Lattice constant a, by material and method

### NaYSe2 (R-3m)
| source | value | notes |
|---|---|---|
| r2SCAN | 4.131 Å | calculated |
| PBEsol | 4.086 Å | calculated |
| PBE | 4.143 Å | calculated |
| measured | 4.118 Å | NaFeO2 type |

### CaMn2P2 (P-3m1)
| source | value | notes |
|---|---|---|
| r2SCAN | 3.885 Å | calculated |
| measured | 4.097 Å | trigonal CaAl2Si2-type, 293 K, single crystal XRD |

### Eu2Au6Al3 (R-3c)
| source | value | notes |
|---|---|---|
| PBE+U | 8.522 Å | calculated |
| measured | 8.38 Å | single crystal, powder and single-crystal X-ray diffraction |

### Sr3Ag2 (R-3)
| source | value | notes |
|---|---|---|
| r2SCAN | 10.01 Å | calculated |
| measured | 9.962 Å | diffraction |

### LaIr5 (P6/mmm)
| source | value | notes |
|---|---|---|
| PBEsol | 5.317 Å | calculated |
| PBE | 5.382 Å | calculated |
| r2SCAN | 5.351 Å | calculated |
| measured | 5.385 Å | diffraction |
| measured | 5.399 Å | diffraction |

### rock-salt ZrB
| source | value | notes |
|---|---|---|
| PBE | 4.905 Å | calculated |
| PBEsol | 4.862 Å | calculated |
| measured | 4.7 Å | fcc |

### RbBe2BO3F2 (R32)
| source | value | notes |
|---|---|---|
| r2SCAN | 4.442 Å | calculated |
| PBEsol | 4.448 Å | calculated |
| PBE | 4.475 Å | calculated |
| measured | 4.434 Å | R32, single crystal, X-ray diffraction |
| measured | 4.439 Å | 293 K, diffraction |

### BaAlGe (P-6m2)
| source | value | notes |
|---|---|---|
| PBEsol | 4.334 Å | calculated |
| r2SCAN | 4.349 Å | calculated |
| PBE | 4.383 Å | calculated |
| measured | 4.351 Å | experimental lattice constant quoted from Evans et al. |

### elpasolite Cs2NaScF6 (Fm-3m)
| source | value | notes |
|---|---|---|
| PBEsol | 8.791 Å | calculated |
| measured | 8.853 Å | cubic, perovskite-related |

### TlVF6 (R-3)
| source | value | notes |
|---|---|---|
| PBEsol | 5.576 Å | calculated |
| measured | 7.53 Å | powder XRD |

### Co2FeSi (Fm-3m)
| source | value | notes |
|---|---|---|
| PBE | 5.62 Å | calculated |
| LDA | 5.484 Å | calculated |
| PBE0 | 5.612 Å | calculated |
| HSE06 | 5.615 Å | calculated |
| PBEsol | 5.548 Å | calculated |
| B3LYP | 5.677 Å | calculated |
| OFR2 | 5.572 Å | calculated |
| BEEF-vdW | 5.649 Å | calculated |
| measured | 5.64 Å | bulk |
| measured | 5.66 Å | full-Heusler L2_1 |
| measured | 5.647 Å | L2_1 full-Heusler |

### tetragonal BaTiO3
| source | value | notes |
|---|---|---|
| PBEsol | 3.962 Å | calculated |
| PBE0 | 3.951 Å | calculated |
| AM05 | 3.955 Å | calculated |
| PBE | 3.996 Å | calculated |
| LDA | 3.932 Å | calculated |
| PBE+D3 | 3.973 Å | calculated |
| vdW-DF2 | 4.036 Å | calculated |
| r²SCANh | 3.959 Å | calculated |
| measured | 3.992 Å | tetragonal perovskite |
| measured | 3.994 Å | perovskite |
| measured | 3.99 Å | tetragonal perovskite, 298 K, diffraction |